DFT results

Crystal  Space group  Case  experiment  Functional  Volume per atom [Å^3/atom]
K2WCl6  Fm-3m  -  -  LDA  22.9
CoNiGe2  Pmn21  +2% biaxial strain in the (001) plane  -  PET-OMAD-S (machine-learned potential)  13.0
NbRu3O8  Cmmm  at 4 GPa  -  PBE  10.8
15R-ZnS  R3m  at 9 GPa  ZnS (15-layer polytype, R3m) at ambient pressure: volume = 19.85 Å³/atom (diffraction)  PBEsol  17.5